According to DFT (r2SCAN), cubic Ca3Co4Si4 (I-43m) has a net magnetization of 0.00 μB/atom.

According to r²SCAN, of the electrons alone, at long wavelengths, Ca2ScSbO6 (P21/c) has an index of refraction of 1.972 and a birefringence Δn of 0.014.

According to r²SCAN+rVV10, tetragonal Y2O2Te (I4/mmm) has a ΔHf of -3.30 eV per atom.

At the derived from HSE06 and from r²SCAN's bands fitted to HSE06's (with spin-orbit coupling) level, tetragonal KN3 (temperature: 300, bands: hse06, carriers: holes, doping: 19) shows a computed SOC-corrected band gap of 5.52 eV.

According to DFT (PBEsol), Zr2CdTe (Fm-3m) has a volume of 21.3 Å³/atom.

At the hybrid DFT (HSE06) level, hexagonal GeI2 (P6_3/mmc) shows a computed band gap of 2.15 eV. In experiments on GeI2 (P-3m1), the band gap is 2.59 eV (optical measurement).

According to DFT (r2SCAN), Cs2HgF4 (I4/mmm) has a high-frequency relative permittivity of 2.56, a lowest optical phonon frequency ω_opt(Γ) of 49 cm-1 and a maximum zone-center phonon frequency with LO-TO splitting of 383 cm-1.

According to r²SCAN+rVV10, Bi3SbBrCl3 (C2/m) has a ΔHf of -0.71 eV per atom.